Simulation summary

CuAl2-type Ta2Ni [No. 140] ((001) biaxial strain, ε = -3%) was studied in HSE06 hybrid DFT, where its average volume per atom equals 14.8 Å^3/atom. Experimentally, unstrained Ta2Ni (I4/mcm) has a volume of 15.69 Å³/atom (diffraction).

HgBe3S3Se [No. 160] was studied in r2SCAN meta-GGA, where its ε(0) equals 10.5.

CoNi5 [No. 189] was studied in HSE06 hybrid DFT (remark: doubtful: the run may have ended in a false, metastable or unconverged electronic or spin state), where its D(E) averaged from about 0.2 eV below to about 0.2 eV above E_F equals 0.309 states/eV per atom, its degree of spin polarisation around E_F equals -30.00 % and its largest local spin magnetic moment μ_spin equals 2.294 Bohr magnetons.

Within DFT (PBEsol), HgAlTeI [P3m1] (remark: doubtful: it relaxed to a cell whose proportions differ from the given one's by over 8%) is found to have a calculated smallest direct gap of 1.954 eV.

Within DFT (PBEsol), BaAuCdGe2 [No. 119] is found to have a C33 of 98.91 GPa, a C44 of 41.87 GPa, a free-carrier plasma energy averaged over all directions of 4.519 eV, a bare in-plane plasma frequency ω_p,ab of 4.478 eV, a Drude plasma energy ħω_p along the c axis of 4.601 eV and a bulk resistivity × MFP, directional mean of 19.70 10⁻¹⁶ Ω m².

Within HSE06 hybrid DFT, VZn2Al [No. 123] (lattice fixed to that of NbZn2Al) is found to have a D(E) averaged from about 0.2 eV below to about 0.2 eV above E_F of 0.235 states/eV per atom and a ⟨v_F⟩ of 5.893 10⁵ m/s.

Within r2SCAN+D3(BJ)-ATM, ZrTiSb [No. 129] is found to have a ΔH_f of -0.76 eV/atom.

Within SevenNet-0 (machine-learned potential), Ag2CdVTe4 [I-42m] (remark: without LO-TO splitting) is found to have a highest optical phonon frequency at Γ of 202 cm^-1.

PtPdTe3S [No. 156] was studied in HSE06+D3(BJ), where its calculated E_g equals 0.00 eV.

Within DFT (PBEsol), MoNi2Al [No. 123] is found to have a C33 of 265.4 GPa, a C44 of 157.6 GPa, a free-carrier plasma energy averaged over all directions of 5.727 eV, a bare in-plane plasma frequency ω_p,ab of 6.197 eV, a Drude plasma energy ħω_p along the c axis of 4.645 eV and a bulk resistivity × MFP, directional mean of 6.874 10⁻¹⁶ Ω m².

TiCoGe [P63/mmc] was studied in PET-OMat-S (machine-learned potential), where its ΔH_f equals -0.54 eV/atom.

Sc2S [No. 164] was studied in DFT-LDA (remark: doubtful: it includes the strain energy of another functional's geometry), where its ΔH_f equals -1.39 eV/atom.

Within DFT (PBEsol), Lu3SeP2 [No. 71] is found to have an average volume per atom of 20.6 Å^3/atom.

AlBN2 [Pmn21] (-0.5% biaxial strain in the (001) plane) was studied in BEEF-vdW, where its strain energy per atom equals 0.811 meV/atom and its mean biaxial stress (tension positive) equals -2.977 GPa.

Within HSE06 hybrid DFT, Zr4CN3 [No. 47] is found to have a D(E) averaged from about 0.2 eV below to about 0.2 eV above E_F of 0.263 states/eV per atom, a Hill-averaged shear modulus G_H of 177.2 GPa, a Young's modulus (Voigt–Reuss–Hill average) of 434.6 GPa, an isotropic Poisson ratio (VRH) of 0.226, a longitudinal wave speed c_L in a polycrystal of 8.357 km s⁻¹ and an isotropic aggregate V_S of 4.972 km s⁻¹.

SrMg3S4 [No. 65] was studied in DFT (PBEsol), where its lowest ω_opt(Γ) (< 0 if imaginary) equals 99.34 cm^-1, its average high-frequency dielectric constant equals 5.613 and its n_avg (long-wavelength limit, mean over directions) equals 2.369.